h-BN (space group No. 194), +1% biaxial strain in the (0001) plane | DFT (LDA) | volume 8.9 Å³ per atom; vs observed: unstrained BN (P63/mmc): volume 9.04 Å³/atom (diffraction)
ordered Mo0.5W0.5N (space group No. 25) | PET-OMat-S (machine-learned potential) | volume 10.3 Å³ per atom
ordered Si1.5Ge0.5C (space group No. 9), +2.4% biaxial strain in the (001) plane | DFT-PBEsol | volume 13.8 Å³ per atom
FePt (space group No. 166) | PET-OMat-S (machine-learned potential) | volume 13.4 Å³ per atom; vs observed: FePt (P4/mmm): volume 13.80 Å³/atom (diffraction)
YInN2 (space group No. 6) | DFT-PBEsol | volume 13.4 Å³ per atom
rock-salt LiBr (space group No. 225), at 0.5 GPa | PBE+D3(BJ) | volume 19.2 Å³ per atom; vs observed: LiBr (Fm-3m) at ambient pressure: volume 20.81 Å³/atom (diffraction)
double perovskite Ba2NdNbO6 | SevenNet-0 (machine-learned potential) | volume 16.4 Å³ per atom; vs observed: volume 15.69 Å³/atom (diffraction)
Bi2CrO6 (space group No. 121) | MACE-MPA-0 (machine-learned potential) | volume 15.4 Å³ per atom
ordered Sn1.5Si1.5P4 (space group No. 174) | DFT-PBEsol | volume 24.6 Å³ per atom
RuMo7 (space group P2/m) | DFT-PBE | volume 15.5 Å³ per atom
ordered Mg0.5Zn0.5Br2 (space group No. 65) | DFT-PBE | volume 27.6 Å³ per atom
CdI2-type FeBr2 | rev-vdW-DF2 | volume 24.3 Å³ per atom; vs observed: volume 25.63 Å³/atom (293 K, diffraction)
PdPtGeSi (space group No. 6) | DFT-PBE | volume 16.0 Å³ per atom
Pb8SeTe7 (space group C2/m) | DFT (LDA) | volume 31.4 Å³ per atom
Ga4Sb3Bi (space group No. 9) | DFT-PBEsol | volume 29.3 Å³ per atom
W6C5 (space group No. 12) | LAK | volume 11.1 Å³ per atom
B2 CsCl, -0.75% biaxial strain in the (001) plane | DFT-PBE | volume 36.6 Å³ per atom; vs observed: unstrained CsCl (Pm-3m): volume 34.84 Å³/atom (diffraction)
ordered In0.5Ga0.5N (space group No. 186), at 2 GPa | GFN1-xTB (tight binding) | volume 13.7 Å³ per atom
Mo6PtAl (space group No. 200), -0.8% biaxial strain in the (110) plane | EAM (force field) | volume 16.1 Å³ per atom
HfTa2NbO8 (space group No. 44) | DFT (r2SCAN) | volume 12.0 Å³ per atom
Pt3Cd3Sn2 (space group No. 6), -2% biaxial strain in the (001) plane | MACE-MPA-0 (machine-learned potential) | volume 20.4 Å³ per atom
hcp Y (space group P63/mmc), -0.75% uniaxial strain along [11-20] | DFT (r2SCAN) | volume 33.4 Å³ per atom; vs observed: unstrained Y (P63/mmc): volume 33.18 Å³/atom (diffraction)
Ga7As6Sb (space group No. 160) | DFT-PBEsol | volume 23.5 Å³ per atom
wurtzite AlP (space group No. 186) | WC | volume 20.5 Å³ per atom
In2GeSiO7 (space group No. 8), +1.5% biaxial strain in the (001) plane | MACE-MPA-0 (machine-learned potential) | volume 13.1 Å³ per atom
Al3NAs2 (space group No. 156) | DFT-PBE | volume 18.8 Å³ per atom
SnGe (space group Imm2), -1% biaxial strain in the (010) plane | DFT-PBE | volume 29.8 Å³ per atom
fluorite-type PtGa2 (space group No. 225) | DFT-PBE | volume 18.1 Å³ per atom; vs observed: volume 17.21 Å³/atom (diffraction)
HfWTi2O8 (space group No. 6) | vdW-DF-C09 | volume 11.1 Å³ per atom
NaCl-type YbSe | DFT (r2SCAN) | volume 24.7 Å³ per atom; vs observed: volume 22.67 Å³/atom (diffraction)
NaOH (space group No. 57) | DFT-PBEsol | volume 9.6 Å³ per atom; vs observed: NaOH (P21/m): volume 10.98 Å³/atom (diffraction)
willemite-II Si3N4 (space group No. 220), at 20 GPa | PBEsol+D3(BJ) | volume 8.9 Å³ per atom; vs observed: Si3N4 (P63/m) at ambient pressure: volume 10.39 Å³/atom (150 K, diffraction)